Calculated properties

Within DFT (r2SCAN), hcp Ru ((0001) in-plane biaxial strain of +0.8%) is found to have a density of states within about 0.2 eV of the Fermi energy of 0.775 states/eV per atom, a Fermi-surface average of v$_F$ of 7.047 10⁵ m/s, a total energy per atom referenced to zero strain of 3.409 meV atom⁻¹ and a mean biaxial stress (tension positive) of 5.175 GPa. Ta$_8$Pt intermetallic [I4/mmm] was studied in PET-MAD-S 1.6 (machine-learned potential), where its formation enthalpy equals -0.18 eV atom⁻¹. Within DFT (r2SCAN), HfZr$_4$Zn$_5$ intermetallic [P4/mmm] (under uniaxial strain of -0.8% in the [100] direction) is found to have a density of states within about 0.2 eV of the Fermi energy of 0.250 states/eV per atom, a total energy per atom referenced to zero strain of 0.260 meV atom⁻¹ and a tension-positive uniaxial stress of -0.587 GPa. Within DFT (r2SCAN), Ca$_2$I$_3$Br [P$\bar{3}$m1] is found to have a calculated min. direct gap of 3.209 eV. NaBaTiBiO6 [F-43m, cubic] ((001) biaxial strain, ε = +1%) was studied in BLYP, where its calculated min. direct gap equals 0.700 eV. C$_8$H$_{12}$ [C2/c] (at p = 6 GPa) was studied in PET-MAD-S 1.6+D3(BJ) (machine-learned potential) (remark: without LO-TO splitting), where its maximum zone-center phonon frequency (no LO-TO splitting) equals 3285 cm^-1. CoMoIrRh intermetallic [Pmmm] was studied in DFT-PBEsol, where its formation enthalpy equals -0.15 eV atom⁻¹. Within DFT-PBEsol, Mn$_3$CoNi$_4$ intermetallic [P4/mmm] is found to have a lattice parameter along the a axis of 2.424 Å, a lattice constant c of 14.28 Å, a D$_{calc}$ of 9.072 g/cm³, an average nearest-neighbor distance of 2.424 Å, a min. Co–1NN distance of 2.424 Å and a distance from cobalt to the furthest atom in its first coordination sphere of 2.470 Å. Cr3B4 [Immm] was studied in DFT (r2SCAN), where its lattice parameter along the a axis equals 2.897 Å, its unit-cell edge length b equals 2.924 Å, its lattice constant c equals 12.97 Å, its D$_{calc}$ equals 6.023 g/cm³ and its average nearest-neighbor distance equals 1.916 Å. In experiments on it, a = 2.949, b = 2.992 Å (powder, X-ray diffraction, on the paper's own axes) and the density is 5.76 g/cm³ (theoretical density). Within rSCAN, BaFeGeO6 [P312] is found to have a calculated VBM–CBM gap of 0.00 eV. SrMgZn$_2$Ga$_2$ intermetallic [P$\bar{3}$m1] (keeping the SrMgAg$_2$Ga$_2$ lattice) was studied in DFT (r2SCAN), where its density of states within about 0.2 eV of the Fermi energy equals 0.391 states/eV per atom. WPd2Pt [I4/mmm] (+1.5% biaxial strain in the (001) plane) was studied in DFT (r2SCAN), where its lattice parameter along the a axis equals 3.896 Å, its lattice constant c equals 8.008 Å, its D$_{calc}$ equals 16.16 g/cm³, its average nearest-neighbor distance equals 2.755 Å, its min. Pt–1NN distance equals 2.755 Å and its distance from platinum to the furthest atom in its first coordination sphere equals 2.793 Å. Ni$_4$BiSn$_2$Sb (nickel bismuth tin antimonide) [I4/mmm] was studied in DFT (r2SCAN), where its formation enthalpy equals 0.17 eV atom⁻¹. LaIrPdSb$_2$ (lanthanum iridium palladium antimonide) [P4/nmm] (under uniaxial strain of -4.5% in the [001] direction) was studied in hybrid DFT (HSE06), where its density of states within about 0.2 eV of the Fermi energy equals 0.337 states/eV per atom. Mo$_3$Se$_4$Te$_2$ [P3m1] (at p = 1 GPa) was studied in HSE06+D3, where its relative change in volume ΔV/V$_0$ equals -2.734 %. Within TASK, Sn$_2$SSe$_3$ [P3m1] (keeping the Mo$_2$SSe$_3$ lattice) is found to have a density of states within about 0.2 eV of the Fermi energy of 0.471 states/eV per atom. Within DFT (r2SCAN), Ni12AlAgCu2 [P-1] (-1.5% biaxial strain in the (010) plane) is found to have a density of states within about 0.4 eV of the Fermi energy of 0.931 states/eV per atom, a spin polarisation in the vicinity of the Fermi level of -61.78 %, a maximum site-projected spin moment of 0.684 μB, a total energy per atom referenced to zero strain of 4.317 meV atom⁻¹ and a mean biaxial stress (tension positive) of -4.321 GPa. Within DFT (r2SCAN), Zr3Pt2Si4 [C2/m] (-0.75% biaxial strain in the (010) plane) is found to have a density of states within about 0.2 eV of the Fermi energy of 0.274 states/eV per atom, a total energy per atom referenced to zero strain of 1.487 meV atom⁻¹ and a mean biaxial stress (tension positive) of -1.935 GPa. Within hybrid DFT (HSE06), 2H-CuCrO$_2$ ((0001) in-plane biaxial strain of +0.75%) is found to have a calculated VBM–CBM gap of 3.06 eV. Measurements on unstrained CuCrO2 (R-3m) find a band gap of 3.2 eV. Within DFT-PBEsol, LaFe$_2$Si (lanthanum iron silicide) [P6$_3$/mmc] (remark: without LO-TO splitting) is found to have a maximum zone-center phonon frequency (no LO-TO splitting) of 424 cm^-1. Al2Ge2O7 [C2/m] (at 9 GPa) was studied in evGW0@r2SCAN, where its calculated VBM–CBM gap equals 7.36 eV. Within DFT-PBEsol, Ag$_7$Pt$_2$ intermetallic [I4/mmm] is found to have a formation enthalpy of 0.01 eV atom⁻¹. ScPO4 [Cmcm] was studied in MS1, where its atomic volume equals 12.0 Å^3/atom. Experimentally, ScPO4 (I41/amd) has a volume of 10.43 Å³/atom (diffraction). BaIrIn$_2$ intermetallic [Cmcm] was studied in DFT (r2SCAN), where its lattice parameter along the a axis equals 4.490 Å, its lattice constant c equals 8.054 Å, its D$_{calc}$ equals 8.824 g/cm³, its average nearest-neighbor distance equals 2.884 Å, its min. Ir–1NN distance equals 2.800 Å and its distance from iridium to the furthest atom in its first coordination sphere equals 3.500 Å. In the lab, it shows a = 4.433, b = 11.513, c = 8.06 Å (diffraction, on the paper's own axes).